First-principles data

Q: What does HSE06 give for AgLi2AsI6 in R-3?
A: The calculated minimum direct energy gap is 2.854 eV and the harmonic mean of the directional hole effective masses is 0.626 m_e.

Task: estimate the GLLB-SC result for HgRb2Cs2Sb2 in R-3m ((0001) in-plane biaxial strain of +2%).
Answer: calculated minimum direct energy gap 2.577 eV

Q: What does HSEsol give for SnS in P4/nmm?
A: The calculated minimum direct energy gap is 0.747 eV.
When SnS (α, orthorhombic) is measured, the smallest direct gap is 1.3 eV.

Task: estimate the evGW0@r²SCAN result for InSe in P63mc.
Answer: calculated minimum direct energy gap 1.315 eV
Experiment gives InSe (layered) a smallest direct gap of 1.42 eV (optical).

Q: What does revPBE0 give for Pb5SrTe6 in C2/m ((001) in-plane biaxial strain of -1.5%)?
A: The calculated minimum direct energy gap is 2.141 eV.

Q: What does WC give for NaCaLaBr6 in P3?
A: The calculated minimum direct energy gap is 3.494 eV.

Q: What does HSE06 give for Zn3Pb2MgTe6 in P3m1 (constrained to the MgHg2Zn3Te6 lattice)?
A: The calculated minimum direct energy gap is 1.263 eV and the harmonic mean of the directional hole effective masses is 0.400 m_e.

Q: What does GW (G₀W₀@HSE06) give for Ge3H12AlN in R3m?
A: The calculated minimum direct energy gap is 7.193 eV.

Q: What does SOGGA give for AgPbTeF in P4/nmm?
A: The calculated minimum direct energy gap is 1.482 eV.

Q: What does r2SCAN give for Ba2SrWO6 in C2/m (+2.25% biaxial strain in the (010) plane)?
A: The calculated minimum direct energy gap is 3.358 eV.

Q: What does r2SCAN give for Zn4SiGe3O12 in Cm ((010) in-plane biaxial strain of +2%)?
A: The calculated minimum direct energy gap is 3.311 eV.

Q: What does HSE06 give for Cu4Cd2Ge2SeSTe6 in Cm (+3% biaxial strain in the (001) plane)?
A: The calculated minimum direct energy gap is 0.615 eV, the ΔE vs. the undeformed cell is 15.19 meV per atom and the mean in-plane stress σ∥ (positive = tensile) is 2.848 GPa.

Task: estimate the PBEsol result for Cs2AuBi in Cmcm.
Answer: calculated minimum direct energy gap 0.925 eV

Q: What does rev-vdW-DF2 give for SnHf2SSe5 in P3m1?
A: The calculated minimum direct energy gap is 0.919 eV.

Task: estimate the r2SCAN result for Pb6SSe2Te3 in C2/m.
Answer: calculated minimum direct energy gap 0.895 eV

Q: What does HSE06 give for SrMg2O3 in Immm (on the lattice of BaMg2O3)?
A: The calculated minimum direct energy gap is 4.534 eV and the harmonic mean of the directional hole effective masses is 0.911 m_e.

Task: estimate the HSE06 result for AlGa6N2As5 in Cm (constrained to the Ga6AlN2P5 lattice).
Answer: calculated minimum direct energy gap 1.274 eV

Task: estimate the DD-r²SCANH result for Mg4BeSe5 in I-4.
Answer: calculated minimum direct energy gap 4.510 eV

Q: What does DD-r²SCANH give for rock-salt SrO in Fm-3m?
A: The calculated minimum direct energy gap is 5.988 eV.
In experiments on SrO (Fm-3m), the smallest direct gap is 5.79 eV (at X, at an unstated temperature, by optical measurements, on a single crystal).

Q: What does HISS give for LuOF in R-3m?
A: The calculated minimum direct energy gap is 7.875 eV.

Task: estimate the r²SCAN+SOC result for C6H6S6 in P21/c.
Answer: calculated minimum direct energy gap 2.525 eV

Task: estimate the GW (G₀W₀@r²SCAN) result for C34H44 in P-1 (at p = 3 GPa).
Answer: calculated minimum direct energy gap 2.887 eV

Task: estimate the r²SCAN+D3(BJ)-ATM result for C22H14N2 in P21/c (at p = 6 GPa).
Answer: calculated minimum direct energy gap 2.046 eV

Q: What does GFN1-xTB (tight binding) give for MgMo5Se8 in F-43m (remark: doubtful: the gap is so narrow that the bands may be crossed or inverted)?
A: The calculated minimum direct energy gap is 0.066 eV.

Q: What does SCAN give for CuYSe2 in C2/m?
A: The calculated minimum direct energy gap is 1.550 eV.

Q: What does r²SCAN+D3(BJ) give for CBr4 phase II (at p = 2 GPa)?
A: The calculated minimum direct energy gap is 2.862 eV.

Task: estimate the TASK result for PbHfSiO5 in C2/c.
Answer: calculated minimum direct energy gap 5.207 eV

Q: What does GW (G₀W₀@PBE) give for WZ AlAs (uniaxial ε_[0001] = +2%, ε⊥ = 0)?
A: The calculated minimum direct energy gap is 2.405 eV.
Experiment gives unstrained AlAs (F-43m) a smallest direct gap of 3.02 eV (298 K, at zone centre).

Q: What does HSE06+D3 give for ScSiSe3 in R-3?
A: The calculated minimum direct energy gap is 2.205 eV.

Q: What does HSE06 give for InNbP2O8 in C2/m (at 6 GPa)?
A: The calculated minimum direct energy gap is 2.027 eV and the median optical transition energy is 7.758 eV.

Task: estimate the MN15 result for Lu2CaO4 in Fd-3m.
Answer: calculated minimum direct energy gap 6.423 eV

Task: estimate the r2SCAN result for K5AgO2Se in P4/mmm (+2% uniaxial strain along [001]).
Answer: calculated minimum direct energy gap 1.916 eV